First-principles data

CsNa5Bi2 in P3m1, (11-20) surface, 10.9 Å film
functional: r2SCAN
remark: doubtful: it includes the strain energy of another functional's geometry
surface energy: 0.3 J/m2

corundum-type V2O3 in R-3c, Mn substituting for V, 25% Mn
functional: rVV10
density of states within about 0.4 eV of the Fermi level: 0.717 states/eV per atom
spin polarisation near the Fermi level: 67.03 %
net spin moment of the cell: 10.03 μB
largest spin moment on one atom: 4.148 μB

Nb2W2S5Se3 in #1, tellurium substituting for selenium (site 3 of 3), 1 of 6 replaced
functional: rMS-RPBEl
density of states within about 0.4 eV of the Fermi level: 0.382 states/eV per atom

CuAs2Se in #156, isolated sheet, 1-layer
functional: MGGAC
density of states within about 0.2 eV of the Fermi level: 0.463 states/eV per atom

RuRhCoAl in P3m1, (11-20) surface, 8.2 Å film
functional: r2SCAN
work function: 4.3 eV

CdIn2O4 in I41/amd, Ge substituting for Cd, 1 in 4
functional: r2SCAN
lattice constant a: 6.507 Å
lattice constant c: 9.199 Å
mean distance from the doped site to its 4 nearest neighbours: 2.157 Å
change in volume per atom: 0.022 %

K3BiAs6Se12 in #147, neutral selenium monovacancy (4-fold site), 44-atom supercell, referenced to the pure elements
functional: PBEsol
defect formation energy: 1.1 eV

Ga6Al2P7Sb in P1, neutral P vacancy (site 5 of 7), 32-atom cell, from the pure elements
functional: LDA
remark: doubtful: it includes the strain energy of another functional's geometry
defect formation energy: 3.4 eV

CaLaPd4Ge2 in #187
functional: HISS
density of states within about 0.4 eV of the Fermi level: 0.438 states/eV per atom

PbTi2O5(100) in #59, slab thickness = 5.6 Å
functional: PBEsol
surface energy: 0.8 J/m2

SrRhO6I(11-20) in #149, slab thickness = 5.2 Å
functional: PBEsol
ionization energy: 5.5 eV

Zr2Ga in #194
functional: HSE06
density of states within about 0.2 eV of the Fermi level: 0.720 states/eV per atom

La5IrGa2 in #55, neutral lanthanum monovacancy (next to 2 Ir), periodic cell with 32 atoms
functional: HSE12
density of states within about 0.4 eV of the Fermi level: 0.662 states/eV per atom

NaIBr2(11-20) in #194, slab thickness = 6.9 Å
functional: r2SCAN
calculated smallest direct gap: 1.763 eV

Mn2Te3 in P63/mcm, (10-11) surface, 8.1 Å film
functional: MACE-MPA-0 (machine-learned potential)
surface energy: 0.3 J/m2

HfS in I41md, (110) surface, 13.1 Å film
functional: r2SCAN+D3(BJ)
ionization energy: 2.9 eV

NaSO4(001) in #2, slab thickness = 5.8 Å
functional: r2SCAN
surface energy: 0.3 J/m2

Mg3RhAg in #15, lithium substituting for magnesium (next to 2 Ag, 9 Mg and 3 Rh), 1 of 18 replaced
functional: rev-vdW-DF2
density of states within about 0.4 eV of the Fermi level: 0.403 states/eV per atom

CoNiSi in #62
functional: r2SCAN-L
remark: doubtful: it includes the strain energy of another functional's geometry
energy of formation: -0.4 eV/atom

Ca2NH in #227
functional: r2SCAN
volume: 16 Å³/atom
measured: volume 16.28 Å³/atom (293 K, diffraction)

MgZnSe2 in #8, (10-10) biaxial strain ε = +0.8% (a {211} plane of the underlying cubic structure)
functional: PBEsol
calculated widest gap near the Fermi level: 1.504 eV
calculated gap between filled and empty levels: 1.504 eV

YFeF6 in #12
functional: PBEsol
largest spin moment on one atom: 4.042 μB

CdHgZn2Se4 in Pm
functional: HSE12s
remark: doubtful: it includes the strain energy of another functional's geometry
energy of mixing from HgZnSe2 and CdZnSe2 in the Pmn21 structure: 0.015 meV/atom

RhAuCu4 in #216, neutral copper on the rhodium site, 24-atom supercell, referenced to the pure elements
functional: MACE-MPA-0 (machine-learned potential)
defect formation energy: -0.1 eV

MnCu2TeO6 in #146
functional: LDA
largest spin moment on one atom: 2.344 μB

Ti2VSi2Ge in #65
functional: PBEsol
volume: 14 Å³/atom

CuInHfO4 in #26, neutral hafnium monovacancy, 28-atom supercell, referenced to the pure elements
functional: HSE06
remark: doubtful: it includes the strain energy of another functional's geometry
defect formation energy: 10.1 eV

CsKPt2O4(010) in #38, slab thickness = 7.6 Å
functional: MACE-MPA-0 (machine-learned potential)
surface energy: 0.2 J/m2

K2Sb2STeSe2 in #1
functional: HSE06
calculated band gap: 1.7 eV

La2YIn3SeS5 in #8
functional: SevenNet-l3i5 (machine-learned potential)
volume: 29 Å³/atom

TaNbC2 in #166, nitrogen substituting for carbon (next to 6 Ta), with 25% nitrogen
functional: r2SCAN
lattice constant a: 3.158 Å
lattice constant c: 30.95 Å
mean distance from the doped site to its 6 nearest neighbours: 2.286 Å
change in volume per atom: -0.569 %

Hf3Zr3Ti2N8 in #8, neutral titanium monovacancy (site 2 of 2), periodic cell with 48 atoms
functional: v2-sregTM
density of states within about 0.4 eV of the Fermi level: 0.322 states/eV per atom